Compound  Symmetry  Case  Theory  Volume [Å³ per atom]  lab value
ordered Zn₀.₂₅Cd₀.₇₅O  P4̄3m, no. 215  under biaxial strain of +1% in the (001) plane  PBEsol  15.1  -
Hf2InC MAX phase  P63/mmc  -  PET-OMat-S (machine-learned potential)  17.8  -
FeLa₂BiO₆  R3̄, no. 148  +1.6% uniaxial strain parallel to [11̄00]  PBEsol  14.4  -
Zn₂AsBr  R3m, no. 160  +1.5% uniaxial strain parallel to [112̄0]  LDA  23.6  -
MnCoNi4Al4  P4mm  +2% biaxial strain in the (001) plane  SevenNet-0 (machine-learned potential)  12.0  -
NbReS2Te2  P-6m2  at 1 GPa  PBE+D3(BJ)  20.6  -
LuNbO4  P-4m2  at 7.5 GPa  r²SCAN  10.8  -
MnCoAs₄  P2/m, no. 10  under biaxial strain of -2% in the (001) plane  SevenNet-0 (machine-learned potential)  15.5  -
Li₄CuAsF₃  P6/mmm, no. 191  -  WC  12.4  -
α-GeSe  Pnma  -  LDA  21.4  volume = 22.91 Å³/atom (diffraction)
HfSn₂GeO₈  Cmm2, no. 35  +3% uniaxial strain parallel to [100]  LDA  11.5  -
CuZn₅O₆  Cm, no. 8  -  PBE  12.3  -
ordered Ge₀.₈₇₅Sn₀.₁₂₅  Amm2, no. 38  -  PBEsol  24.3  -
GeSi₂  I4̄m2, no. 119  +1% uniaxial strain parallel to [001]  PBEsol  21.1  -
alpha-WO₃  P4/ncc, no. 130  -  PBEsol  13.6  volume = 13.74 Å³/atom (diffraction)
GeWO5  I4mm  -  SevenNet-l3i5 (machine-learned potential)  16.7  -